## CsCl-type SiRu in Pm-3m, cubic, on the lattice of AlRu
GGA-PBEsol results
shear modulus (Hill average): 82.55 GPa
Young's modulus (Hill average): 217.4 GPa
elastic constant C11: 414.6 GPa
elastic constant C12: 89.18 GPa
elastic constant C44: 50.48 GPa

## 1T-HfSe2 in P-3m1, -2% biaxial strain in the (0001) plane
PET-MAD-S 1.6+D3(BJ) (machine-learned potential) results
lowest optical phonon at the zone centre (negative if imaginary): 111.7 cm⁻¹

## ordered Ge0.25Si0.75O2 in C2, monoclinic, -0.8% biaxial strain in the (100) plane
HSE06@PBE results
theoretical band gap: 6.7 eV

## Zn3NiBr8, two-dimensional (2D) nanosheet
HSE results
electron affinity: 4.1 eV

## MoSnSe4, two-dimensional (2D) nanosheet
GGA-PBEsol results
mean distance to the nearest neighbour: 2.553 Å
height between the outermost atoms: 3.130 Å
lattice constant a: 3.441 Å
lattice constant b: 6.823 Å
mean distance from the Mo site to its 6 nearest neighbours: 2.531 Å

## LaAgOSe in P3m1
GGA-PBE results
volume: 24 Å³/atom

## Sc2InAl2N5 in Immm, at 6 GPa
GGA-PBEsol results
lattice constant a: 3.063 Å
lattice constant b: 4.380 Å
lattice constant c: 15.21 Å
density: 5.350 g/cm³
mean distance to the nearest neighbour: 2.102 Å

## ordered Sn0.375Si0.125Ge0.5 in R3, rhombohedral, +1% biaxial strain in the (0001) plane
GGA-PBE results
theoretical band gap: 0.0 eV

## TiTaSiGe in Pmmm, orthorhombic, -2% biaxial strain in the (001) plane
MACE-MPA-0 (machine-learned potential) results
volume: 16 Å³/atom

## Mn6ZrO8 in R-3m, rhombohedral
PBE+U results
largest spin moment on one atom: 4.590 μB

## ordered Cd0.25Zn0.75Te in P3m1, trigonal, +2.4% biaxial strain in the (0001) plane
CHGNet 0.3.0 (machine-learned potential) results
volume: 32 Å³/atom

## HfTa2C3 in C2/m, -1.5% uniaxial strain along [010]
GGA-PBE results
longest distance from Hf to its first shell of neighbours: 2.288 Å
mean transverse strain: 0.345 %

## AuCuAl2 in P-3m1, trigonal
GGA-PBEsol results
volume: 16 Å³/atom

## FeCo3 in P4/mmm, tetragonal, +2% biaxial strain in the (001) plane, other dimensions held
GGA-PBEsol results
density of states within about 0.2 eV of the Fermi level: 1.076 states/eV per atom
mean Fermi velocity: 3.216 10⁵ m/s
spin polarisation near the Fermi level: -65.16 %
largest spin moment on one atom: 2.540 μB
energy relative to the unstrained cell: 12.26 meV/atom
mean in-plane stress, positive in tension: 8.784 GPa

## ordered Ga0.5Al0.5P in Pmn2_1, orthorhombic, +1.5% biaxial strain in the (001) plane
PET-OMAD-S+D3(BJ) (machine-learned potential) results
volume: 20 Å³/atom

## MgGa2GeN4 in I-4, tetragonal, +1.5% biaxial strain in the (001) plane
PET-OMat-S (machine-learned potential) results
volume: 12 Å³/atom

## TaC in F-43m
GGA-PBEsol results
elastic constant C44: 87.58 GPa

## zinc-blende CdS in F-43m
DFT-LDA results
birefringence (extraordinary less ordinary index): 0.000
lab value: CdS (P63mc): size of the birefringence 0.03 (single crystal)

## B2 CoFe in Pm-3m, at 12 GPa
rSCAN results
volume: 11 Å³/atom
lab value: CoFe (Pm-3m) at ambient pressure: volume 11.66 Å³/atom (diffraction)

## ordered Ti0.5Zr0.5N in P-6m2, hexagonal
DFT-LDA results
volume: 10 Å³/atom

## ordered Sn0.4Si0.6C in Cm, monoclinic, +1.2% uniaxial strain along [010]
GGA-PBE results
longest distance from C to its first shell of neighbours: 2.201 Å
mean transverse strain: -0.216 %

## RuNi3Ge2Si2 in Pm, monoclinic
GGA-PBE results
density of states within about 0.2 eV of the Fermi level: 0.290 states/eV per atom

## KMgSb in P4/nmm, tetragonal, -3% biaxial strain in the (001) plane, other dimensions held
DFT-LDA results
energy relative to the unstrained cell: 12.89 meV/atom
mean in-plane stress, positive in tension: -2.472 GPa

## L12 Pd3Mn
DFT-LDA results
net moment: 1.1 μB/atom

## MgCd2ZnS4 in Pmmm, at 6 GPa
GGA-PBE results
longest distance from S to its first shell of neighbours: 2.651 Å
change in volume: -6.590 %

## Ca2SnGeF8 in P4mm, tetragonal
PET-MAD-S 1.6 (machine-learned potential) results
remark: doubtful: it includes the strain energy of another functional's geometry
energy of formation: -3.2 eV/atom

## ScSbSeTe2, sheet
HSE results
remark: doubtful
electron affinity: 3.3 eV

## W3Ti2 in C2/m, monoclinic
EAM (force field) results
bulk modulus: 190 GPa

## InGaN2 in P3m1, -1% biaxial strain in the (0001) plane
GGA-PBEsol results
strain normal to the (0001) plane: 0.593 %

## ZrPtGe in F-43m, cubic
PW91 results
energy of formation: -1.0 eV/atom

## SnWTe4 in P-6m2, +3% biaxial strain in the (0001) plane
rev-vdW-DF2 results
volume: 30 Å³/atom

## InGaO3 in R3c, +1.6% biaxial strain in the (0001) plane, other dimensions held
GGA-PBE results
theoretical band gap: 1.5 eV
lab value: unstrained InGaO3 (β-Ga2O3 type, C2/m): band gap 3.3 eV (approximate)